hcp magnesium metal (space group P6_3/mmc) (-2.4% (11-20) biaxial strain, out-of-plane dimension fixed) was studied in DFT-PBEsol, where its mean distance to the closest neighbouring atom equals 3.097 angstrom, its shortest bond length from Mg to its first coordination sphere equals 3.097 angstrom and its maximum first-shell Mg–neighbour separation r_max equals 3.175 angstrom.
InSbNAs (space group P3m1) was studied in DFT-r2SCAN, where its average volume per atom equals 22.6 Å³ per atom.
Within DFT-PBEsol, orthorhombic ZnSiN2 (space group Pna21) (at 10 GPa) (remark: doubtful) is found to have a mh* (harmonic average over directions) of 1.208 m₀.
Within DFT-PBEsol, ordered Mg0.5Zn0.5Te (space group R3m) (at 0.5 GPa) (remark: without LO-TO splitting) is found to have a top zone-centre optical mode of 270 cm-1.
CdZn5S5Se (space group P3m1) (+2% biaxial strain in the (11-20) plane) was studied in PBE+D3, where its average volume per atom equals 21.2 Å³ per atom.
GeSb2SeTe3 (space group R3m) (-1.2% [0001] uniaxial strain) was studied in DFT-PBEsol, where its strain energy Es equals 0.595 meV per atom and its uniaxial stress (tension positive) equals -0.498 GPa.
Ni2PCl (space group P-4m2) (-0.8% biaxial strain in the (110) plane) was studied in DFT-PBE, where its a equals 3.118 angstrom, its cell length c equals 6.536 angstrom, its theoretical density equals 4.804 g/cm³, its mean distance to the closest neighbouring atom equals 2.211 angstrom, its shortest bond length from P to its first coordination sphere equals 2.161 angstrom and its maximum first-shell P–neighbour separation r_max equals 2.161 angstrom.
Sr2ZrSnO6 (space group C2/m) (+1.5% (001) biaxial strain, out-of-plane dimension fixed) was studied in rigid-ion Morse (force field), where its strain energy Es equals 6.659 meV per atom and its average of the two in-plane principal stresses (tension taken as positive) equals 5.003 GPa.
Within PET-OMAD-S (machine-learned potential), InGa3Al2P6 (space group P3m1) is found to have a wavenumber of the lowest-lying optical phonon at the Brillouin zone centre (negative if imaginary) of 40.76 cm-1.
Within GW (G₀W₀@PBE), In3GaTeSe3 (space group P3m1) is found to have a calculated E_gap of 0.53 eV.
Within DFT (LDA), ZnSc2GeO6 (space group P-6m2) is found to have a mh* (harmonic average over directions) of 1.034 m₀.
rutile titania (space group P4_2/mnm) (+4.5% [110] uniaxial strain) was studied in GW (G₀W₀@PBE), where its calculated minimum vertical band gap equals 3.329 eV. Experiment gives unstrained TiO2 (rutile, P42/mnm) a smallest direct gap of 3.2 eV.
Within DFT-PBEsol, SrCd2Ge2 (space group I4/mmm) is found to have a calculated E_gap of 0.00 eV.
Within DFT-PBEsol, alpha-quartz SiO2 (space group P3221) (remark: without LO-TO splitting) is found to have a top zone-centre optical mode of 1140 cm-1. Experimentally, it has a highest zone-centre phonon of 1157 cm⁻¹ (1.5 K, infrared reflectivity fit).
hcp yttrium (space group P6_3/mmc) (+0.75% [11-20] uniaxial strain) was studied in DFT-r2SCAN, where its a equals 3.685 angstrom, its cell length c equals 5.696 angstrom, its theoretical density equals 4.386 g/cm³, its mean distance to the closest neighbouring atom equals 3.557 angstrom, its shortest bond length from Y to its first coordination sphere equals 3.557 angstrom and its maximum first-shell Y–neighbour separation r_max equals 3.713 angstrom. When unstrained Y (hcp, P63/mmc) is measured, the density is 4.47 g/cm³ (293 K). When unstrained Y (α, P63/mmc) is measured, a = 3.648 Å (powder, minor phase in V-Ti-Cr-Fe alloy, XRD Rietveld refinement).
Within DFT-PBEsol, SnSiO4 (space group Pc) is found to have a calculated minimum vertical band gap of 2.709 eV.
AgCuPdIn (space group F-43m) was studied in DFT (LDA), where its DOS near EF (about ±0.2 eV) equals 0.328 states/eV per atom and its mean carrier speed at the Fermi energy equals 11.11 10⁵ m/s.
AsPO5 (space group Cc) was studied in DFT-PBE, where its CBM effective mass equals 0.74 m₀.
Within DFT-r2SCAN, Cd2CrO4 (space group I4/mmm) is found to have a calculated E_gap of 0.00 eV.
BaAl2NbO6 (space group R32) was studied in DFT-PBEsol, where its average volume per atom equals 10.8 Å³ per atom.
Within SevenNet-0 (machine-learned potential), tantalum mononitride (space group P-62m) (-3% (0001) biaxial strain, out-of-plane dimension fixed) is found to have a strain energy Es of 43.02 meV per atom and an average of the two in-plane principal stresses (tension taken as positive) of -21.34 GPa.
BeZnSTe (space group Cm) was studied in HSE06@PBE, where its calculated E_gap equals 2.54 eV.
Within PW91, GeSi2 (space group C2/m) (+3% biaxial strain in the (001) plane) is found to have an average volume per atom of 22.7 Å³ per atom.
A 2D sheet of MoSSe was studied in DFT (LDA), where its VBM depth below vacuum equals 5.66 eV.
RuNiGe2 (space group P4/mmm) (biaxially strained by +3% in the (001) plane) was studied in WC, where its wavenumber of the lowest-lying optical phonon at the Brillouin zone centre (negative if imaginary) equals 53.90 cm-1.
Pt2Si (space group I4/mmm) was studied in DFT-PBE, where its average volume per atom equals 15.9 Å³ per atom. In the lab, it shows a volume of 15.49 Å³/atom (diffraction).
ordered Ba0.25Sr0.75F2 (space group C2/m) was studied in PET-MAD-S 1.6 (machine-learned potential), where its average volume per atom equals 17.1 Å³ per atom.
Within EAM (force field), FePt2Ni (space group P4/mmm) (+1% uniaxial strain along [001]) is found to have a strain energy Es of 0.242 meV per atom and a uniaxial stress (tension positive) of 0.630 GPa.
Within PET-MAD-S 1.6 (machine-learned potential), HfTi2C3 (space group C2/m) is found to have an isotropic shear modulus μ (Hill approximation) of 176.1 GPa and a VRH Young's modulus of 419.3 GPa.
Within DFT-PBEsol, HfO2 (space group Pca21) is found to have a calculated minimum vertical band gap of 4.522 eV. In the lab, HfO2 (phase not stated) shows a smallest direct gap of 5.9 eV.
B1 scandium mononitride was studied in MS2, where its isotropic shear modulus μ (Hill approximation) equals 173.2 GPa, its VRH Young's modulus equals 411.8 GPa, its second-order elastic constant C11 equals 457.6 GPa, its second-order elastic constant C12 equals 101.8 GPa and its second-order elastic constant C44 equals 170.2 GPa.
A sheet of CoF2 was studied in DFT-PBE, where its net magnetization equals 1.00 μ_B/atom.